First-principles data

We ran GGA-PBE on Zn substituting for Ga (site 2 of 4) in GaAlN2 (P3m1) (8.33% Zn) and found that its unit-cell edge length a is 3.170 angstrom, its c lattice constant is 20.61 angstrom, its mean dopant–neighbour distance over the 4 closest atoms is 2.022 angstrom and its relative change in volume per atom is 0.133 %.
We ran PBE+D3(BJ) on an isolated sheet of ZrHf3S8 (C2/m) (2 monolayers) and found that its computed E_gap is 1.07 eV.
We ran PBE0 on TiZrBa2O6 (Fm-3m) and found that its computed E_gap is 4.63 eV. In experiments on TiZrBa2O6 (alloy, Pm-3m), the band gap is 3.3 eV (diffuse reflectance).
We ran PET-OMat-S (machine-learned potential) on Sb substituting for P in LiFeP (P4/nmm) (1 in 8) and found that its substitution energy is 1.76 eV.